- Na2Te in Fm-3m: GW (G0W0 from PBE) calculated band gap 3.56 eV
- TaNbC in #156, superlattice with a 1 + 1 repeat: AM05 calculated band gap 0.00 eV
- ScAgSn in #216: DFT (LDA) calculated band gap 0.00 eV
- alpha-LiAlO2 in R-3m, +1.12% shear strain between [0001] and [1-100]: HSE06@PBE calculated band gap 8.29 eV
- 3C-SiC in #216, under 9 GPa: HSE06@PBE calculated band gap 2.26 eV; vs measured: SiC (3C, F-43m) at ambient pressure: band gap 2.2 eV (298 K)
- marcasite-type FeSe$_{2}$ in #58, (100) biaxial strain, ε = +2.4%: DFT-HSE06 calculated band gap 1.60 eV; vs measured: unstrained FeSe2 (Pnnm): band gap 0.9 eV
- Be$_{3}$CdTe$_{4}$ in #215: HSE06@PBE calculated band gap 2.55 eV
- LiZnPS4 in I-4, at 3 GPa: DFT-PBEsol calculated band gap 2.45 eV; vs measured: LiZnPS4 (I-4) at ambient pressure: optical gap 3.38 eV (at an unstated temperature)
- alpha-Sn in Fd-3m, +0.75% biaxial strain in the (110) plane: DFT-PBEsol calculated band gap 0.00 eV; vs measured: unstrained Sn (α, Fd-3m): band gap 0.0 eV (0 K)
- ordered HgTe$_{0.75}$Se$_{0.25}$ in #215: DFT-PBE calculated band gap 0.00 eV
- Hf3MoAl2N2 in P3m1: WC calculated band gap 0.00 eV
- Li2CaGeO4 in I-42m: DFT-r2SCAN calculated band gap 5.01 eV
- chalcopyrite Ga$_{0.5}$Al$_{0.5}$As: DFT (LDA) calculated band gap 1.02 eV
- SrMg2N2 in P-3m1, on the lattice of CaMg2N2: DFT-HSE06 calculated band gap 3.07 eV
- wurtzite ZnO, +3.6% biaxial strain parallel to (0001), zero out-of-plane strain: DFT-PBEsol calculated band gap 0.66 eV; vs measured: unstrained ZnO (wurtzite, P63mc): band gap 3.37 eV
- antifluorite Li$_{2}$Se, (111) biaxial strain, ε = +2%: DFT-PBEsol calculated band gap 2.76 eV
- GaAl$_{2}$NP$_{2}$ in #156, -2.25% biaxial strain parallel to (0001), zero out-of-plane strain: PBE0 calculated band gap 1.57 eV
- lonsdaleite Si, +1% axial strain in the [11-20] direction: SCC-DFTB (tight binding) calculated band gap 1.17 eV; vs measured: unstrained Si (4H, P63/mmc): optical gap 1.2 eV (single crystal)
- SrSnGe in #187, constrained to the SrAlGe lattice: DFT-PBE calculated band gap 0.00 eV
- α-Ta$_{2}$C in #164, (0001) biaxial strain, ε = -1.2%: WC calculated band gap 0.00 eV; vs measured: unstrained Ta2C (P-3m1): band gap 0 eV (a metal, no gap)
- TiTaN in P3m1, on the lattice of TiWN: DFT-PBEsol calculated band gap 0.00 eV
- MgZn2O3 in I-4m2, -1% biaxial strain in the (100) plane: rev-vdW-DF2 calculated band gap 1.45 eV; vs measured: MgZn2O3 (alloy, P63mc): band gap 3.99 eV (film, optical transmission)
- AlNbCP in #156: AM05 calculated band gap 0.00 eV
- TaVMoP3 in P3m1: DFT-PBE calculated band gap 0.00 eV